Comparing methods with experiment: C44

hcp Sc (P63/mmc). Calculations give 29.19 GPa with PBE, 32.44 GPa with PBEsol, 41.8 GPa with PBE0, 40.1 GPa with HSE06 and 26.95 GPa with r2SCAN. In the lab it is 27.2 GPa (α, close-packed hexagonal, single crystal, 300 K) and 27.7 GPa (α, hcp, 300 K).

hexagonal Mn3Sn (P63/mmc). Calculations give 56.16 GPa with HSE06, 66 GPa with PBEsol, 46.1 GPa with r2SCAN and 40.86 GPa with MACE-MPA-0 (machine-learned potential). Measurements give 52 GPa (hexagonal kagome, antiferromagnetic, single crystal, 300 K, resonant ultrasound spectroscopy).

MgAl2O4 spinel (Fd-3m). Calculations give 142 GPa with PBEsol, 154 GPa with r2SCAN, 141 GPa with PBE, 155 GPa with B3LYP and 154 GPa with HSE06. Experiment gives 153 GPa (298 K) and 154.6 GPa (293 K, resonant sphere technique).

Sr(NO3)2 (Pa-3). Calculations give 19.5 GPa with r2SCAN, 20.7 GPa with r2SCAN+D4, 14.8 GPa with HSE06, 15.1 GPa with PBE0 and 13.9 GPa with PBE. Measurements give 15.9 GPa (293 K, ultrasonic), 14.6 GPa (single crystal, 293 K, ultrasonic) and 14.32 GPa (single crystal).